Simulation summary

Crystal & Symmetry & Case & observed & Theory & Remark & Result \\
\hline
LaYLuF3Br6 & No. 8 & - & - & HSE06+D3(BJ) & - & average volume per atom 28.2 Å3/atom \\
YZr3 & No. 123 & - & - & PET-OMat-S (machine-learned potential) & without LO-TO splitting & top zone-centre optical mode 168 cm^-1 \\
Al2GaPO7 & No. 8 & - & - & r2SCAN+D4 & - & average volume per atom 10.4 Å3/atom \\
Nb2Co & No. 140 & (110) plane strained biaxially by +1.5% & - & DFT (r2SCAN) & - & lowest q = 0 optical phonon frequency ν_opt (minus sign if imaginary) 130.7 cm^-1 \\
chalcopyrite CuInSe2 & No. 122 & (110) plane strained biaxially by +2.4% & - & PET-OMat-S (machine-learned potential) & - & strain energy per atom 8.667 meV atom⁻¹; average in-plane normal stress (+ tensile, − compressive) 2.225 GPa \\
TlAlS2 & No. 140 & - & - & SG4 & - & computed E_g 0.00 eV \\
BaSnS2 & Pm & - & - & DFT (r2SCAN) & - & E_form -1.51 eV/atom \\
Zr3N2 & No. 166 & - & - & DFT (r2SCAN) & - & lattice parameter a 3.265 Å; cell length c 23.66 Å; mass density 6.883 g/cm^3; mean NN distance 2.297 Å; shortest Zr nearest-neighbour distance 2.292 Å; longest Zr bond length in the first coordination shell 2.304 Å \\
BaMg2Sb2 & I4/mmm & - & BaMg2Sb2 (P-3m1): volume 31.92 Å³/atom (diffraction) & DFT-PBEsol & - & average volume per atom 29.8 Å3/atom \\
CdPb5S2Se4 & P1 & - & - & MACE-MPA-0 (machine-learned potential) & - & lowest q = 0 optical phonon frequency ν_opt (minus sign if imaginary) 30.25 cm^-1 \\
GaSbAs2 & R-3m & - & - & DFT-PBEsol & - & lowest q = 0 optical phonon frequency ν_opt (minus sign if imaginary) 65.16 cm^-1 \\
CdIn2GeSbAs3 & No. 8 & - & - & PET-OMat-S+D3(BJ) (machine-learned potential) & - & isotropic shear modulus μ (Hill approximation) 24.29 GPa; modulus of elasticity (Hill average) 63.16 GPa; max. Γ phonon freq. (computed cell) 249.6 cm^-1; CdIn2GeAs4–CdIn2GeSb4 mixing energy (I-42m endmembers as reference) 8.642 meV atom⁻¹; Poisson's ratio (Voigt–Reuss–Hill average) 0.300; v_L (polycrystal) 3.911 km s⁻¹ \\
ordered Cd0.2Zn0.8Se & No. 160 & - & Cd0.2Zn0.8Se (alloy, zincblende, F-43m): band gap 2.37 eV (film, 300 K, spectroscopic ellipsometry) & TPSSh & - & computed E_g 1.73 eV \\
BaCuZnGa2 & I-4m2 & - & - & hybrid DFT (HSE06) & without LO-TO splitting & top zone-centre optical mode 181 cm^-1 \\
CsKS & No. 129 & - & - & PET-OMAD-S+D3(BJ) (machine-learned potential) & - & elastic constant C44 7.83 GPa; Poisson's ratio (Voigt–Reuss–Hill average) 0.316; v_L (polycrystal) 3.040 km s⁻¹; aggregate shear-wave velocity V_S 1.577 km s⁻¹; elastic-constant Debye temperature T_D 165.1 K \\
LiHBrI & No. 6 & - & - & DFT (LDA) & doubtful & m_h* (harmonic average over directions) 0.677 m_0 \\